Computed values

| Formula | Space group | System | Functional | Remark | Result | expt. |
|---|---|---|---|---|---|---|
| W2Mo2NbCrC6 | Cm, monoclinic | - | hybrid DFT (HSE06) | - | density of states within about 0.4 eV of the Fermi level 0.243 states/eV per atom | - |
| Pt5Se6Te4 | P-3m1, trigonal | - | hybrid DFT (HSE06) | doubtful: it includes the strain energy of another functional's geometry | energy of formation -0.45 eV/atom | - |
| Hf6CrSn2 | P-62m | +3.6% biaxial strain in the (10-10) plane | DFT (PBEsol) | - | density of states within about 0.2 eV of the Fermi level 0.802 states/eV per atom; energy relative to the unstrained cell 20.34 meV/atom; mean in-plane stress, positive in tension 4.937 GPa | - |
| GeSn3S6Te2 | P3m1 | +1.12% shear strain between [11-20] and [1-100] | r²SCAN+D3(BJ) | - | mean distance to the nearest neighbour 2.600 Å; shortest distance from Ge to its first shell of neighbours 2.478 Å; longest distance from Ge to its first shell of neighbours 2.517 Å | - |
| Fe3Co4 | I4/mmm | - | MACE-MPA-0 (machine-learned potential) | - | bulk modulus 206 GPa | - |
| Hf2Zr2NbS10 | P3m1, trigonal | - | HSE06+D3(BJ) | - | calculated band gap 0.00 eV | - |
| GeSe | P6_3/mmc, hexagonal | at 0.5 GPa | DFT (r2SCAN) | - | volume 22.6 Å³/atom | GeSe (Pnma) at ambient pressure: volume 22.91 Å³/atom (diffraction) |
| Zr2Mn6B | Fm-3m, cubic | spins up-up-down | PBEsol+SOC | - | largest spin moment on one atom 1.672 μB; largest orbital moment on one atom, in size 0.021 μB; energy relative to the parallel start 61.85 meV per Mn atom | - |
| elpasolite Cs2NaYbCl6 | - | - | DFT (PBEsol) | - | mean electron mass 1.14 m_e | - |
| NpN | Fm-3m | - | DFT (LDA) | - | bulk modulus 224 GPa | - |
| Rb2UF6 | P-62m, hexagonal | - | DFT (r2SCAN) | doubtful; without LO-TO splitting | top optical phonon 451 cm-1 | - |
| RbLiCuSe2 | I-4m2, tetragonal | - | RPA@r²SCAN | doubtful: it includes the strain energy of another functional's geometry | energy of formation -0.92 eV/atom | - |
| HgClI | P2_1/m, monoclinic | - | rev-vdW-DF2 | - | mean distance from the Hg site to its 6 nearest neighbours 2.992 Å | - |
| Nb6Pd7 | R-3m | - | DFT (PBEsol) | - | volume 16.0 Å³/atom | - |
| LaPdSn4 | Cmcm | - | PET-OMAD-S (machine-learned potential) | - | lowest optical phonon at the zone centre (negative if imaginary) 33.71 cm⁻¹ | - |
| β-Al2TiO5 | - | - | vdW-DF2 | - | mean electron mass 2.51 m_e | - |
| HfMo3V2N6 | P3m1, trigonal | - | r²SCAN+rVV10 | - | density of states within about 0.4 eV of the Fermi level 0.435 states/eV per atom | - |
| chalcopyrite AgAlSe2 | - | +0.5% uniaxial strain along [001] | hybrid DFT (HSE06) | - | onset of strong absorption (10 per μm) 3.849 eV; reflectance at 589 nm 18.48 %; refractive index at 589 nm 2.508; extinction coefficient at 589 nm 0.000; refractive index at 193 nm 2.411; extinction coefficient at 193 nm 1.623 | unstrained AgAlSe2 (chalcopyrite, I-42d): refractive index 2.47 |
| Sb8S9 | R-3m, rhombohedral | -1.6% uniaxial strain along [1-100] | SevenNet-l3i5+D3(BJ) (machine-learned potential) | - | volume 23.9 Å³/atom | - |
| SrMg3SnN4 | Cm, monoclinic | - | DFT (r2SCAN) | doubtful | hole mass (harmonic mean over directions) 1.193 m_e | - |
| CsCl-type NiMn | - | - | DFT (PBEsol) | - | density of states within about 0.2 eV of the Fermi level 0.780 states/eV per atom; mean Fermi velocity 3.284 10⁵ m/s; spin polarisation near the Fermi level -65.18 %; largest spin moment on one atom 3.419 μB | - |
| Ru4Co2MnNi | Amm2, orthorhombic | - | PET-OMat-S (machine-learned potential) | without LO-TO splitting | top optical phonon 264 cm-1 | - |
| Ga2Al2NSb3 | C2 | - | DFT (r2SCAN) | - | density 5.145 g/cm³; mean distance to the nearest neighbour 2.228 Å; lattice constant a 12.55 Å; lattice constant b 5.749 Å; lattice constant c 5.761 Å; β of the conventional cell 117.2 ° | - |
| Sc5In2N7 | C2/m | C2/m order with 38% unlike pairs | PET-OMAD-S (machine-learned potential) | - | energy of formation -1.43 eV/atom | - |